First-principles data

compound & space group & system & theory & remark & result & observed \\
\hline
IrSi & P4/nmm, tetragonal & - & r2SCAN & - & DOS near EF (about ±0.2 eV) 0.607 states/eV per atom & - \\
Li3Cl2At & Imm2, orthorhombic & - & DD-r2SCANH & - & computed direct gap Eg,dir 5.843 eV & - \\
LaPtSb & F-43m & - & PBEsol & - & computed bandgap 0.28 eV & - \\
KYSe2 & R3m, rhombohedral & - & HSE06 & - & computed bandgap 2.94 eV & - \\
LiGaSeS & I2_12_12_1, orthorhombic & - & LDA & - & volume 20.7 Å^3/atom & - \\
La2Co5PtAl4 & Cmmm, orthorhombic & - & PBEsol+DMFT & - & maximum dynamically screened moment of a d shell in the paramagnetic state 0.339 μB; largest instantaneous d-electron local moment 1.441 μB; ratio of the quasiparticle effective mass to the band mass 1.554 & - \\
alpha-nitrogen (N) & - & pressure: 2 GPa & vdW-DF-cx & - & computed bandgap 6.59 eV & N2 (Pa-3): optical gap = 8.5 eV (film, 6 K, VUV absorption) \\
Pb7Si & R3m, rhombohedral & - & r2SCAN & - & E_form 0.26 eV per atom & - \\
InN & F-43m, cubic & - & PBEsol & - & volume 15.5 Å^3/atom & InN (P63mc): volume = 15.39 Å³/atom (diffraction) \\
Sc3HF2Br3I3 & Cm, monoclinic & - & HSE06+D3(BJ) & doubtful & directionally averaged hole effective mass (harmonic mean) 0.584 m₀ & - \\
Sr5MgS6 & C2/m, monoclinic & - & PBEsol & - & shear sound speed (polycrystalline) 3.074 km s⁻¹; Debye temperature from elastic constants 346.8 K & - \\
CdPbSeTe & P3m1, trigonal & pressure: 3 GPa & HSEsol & - & computed direct gap Eg,dir 0.350 eV & - \\
TiTaW6 & Amm2 & - & EAM (force field) & - & lowest ω_opt(Γ) (< 0 if imaginary) 111.8 cm^-1 & - \\
W2NbS3Se3 & Cm, monoclinic & - & rev-vdW-DF2 & - & DOS near EF (about ±0.2 eV) 0.336 states/eV per atom & - \\
CuPt-ordered In2AsSb & - & - & PET-OMAD-S (machine-learned potential) & - & E_form -0.11 eV per atom & - \\
Nb5Ge & P2/m, monoclinic & - & r2SCAN+SOC & - & computed bandgap 0.00 eV & - \\
Ta3NbC2N2 & Pmm2, orthorhombic & - & HSE06 & - & computed bandgap 0.00 eV & - \\
V2MoRu & Fm-3m & - & SG4 & - & DOS near EF (about ±0.2 eV) 0.478 states/eV per atom & - \\
PbAl2S4 & I422, tetragonal & - & SG4 & - & computed bandgap 2.12 eV & - \\
Cu4Si & I4/m, tetragonal & - & HISS & without LO-TO splitting & maximum zone-center phonon frequency (no LO-TO splitting) 268 cm^-1 & - \\
Ge5SSe2Te2 & R3m, rhombohedral & - & r2SCAN & - & E_form -0.09 eV per atom & - \\
VPd2Pt & P4/mmm, tetragonal & under biaxial strain of -0.8% in the (100) plane & HISS & - & DOS near EF (about ±0.2 eV) 0.387 states/eV per atom; spin polarization P close to the Fermi level 11.70 %; maximum local spin moment 1.911 μB; E_strain 1.545 meV per atom; half-trace of the in-plane stress tensor (compression negative) -2.104 GPa & - \\
CsCaSbBr6 & P312, trigonal & - & PBEsol & - & compression modulus 11 GPa & - \\
Ba2GaTaO6 & Fm-3m, cubic & - & r2SCAN+D3(BJ)-ATM & without LO-TO splitting & maximum zone-center phonon frequency (no LO-TO splitting) 795 cm^-1 & - \\
Sr2MgTeO6 & C2/m & - & HSE06 & - & computed bandgap 4.67 eV & - \\
MgZrCo4 & F-43m & - & r2SCAN+rVV10 & - & volume 13.4 Å^3/atom & - \\
A15 Nb3Sn & Pm-3n, cubic & - & MACE-MPA-0 (machine-learned potential) & - & volume 19.0 Å^3/atom & volume = 18.64 Å³/atom (diffraction) \\
Y10ZnIn & I4/mmm, tetragonal & - & HSE06 & - & DOS near EF (about ±0.4 eV) 1.127 states/eV per atom; mixing enthalpy with respect to P4/mmm Y5Zn and P4/mmm Y5In 4.166 meV per atom & - \\
La3YC8 & Immm & - & PBEsol & - & E_form -0.14 eV per atom & - \\
Rb2NaRhI2Br4 & C2/m, monoclinic & - & LDA & - & volume 31.2 Å^3/atom & - \\
NaRbBi2O4 & C2, monoclinic & - & M06-HF & - & computed bandgap 9.12 eV & - \\
MgNiTh2N4 & Pmm2, orthorhombic & +1.5% [001]/[100] shear strain & PET-MAD-S 1.6 (machine-learned potential) & - & lowest ω_opt(Γ) (< 0 if imaginary) 75.40 cm^-1 & - \\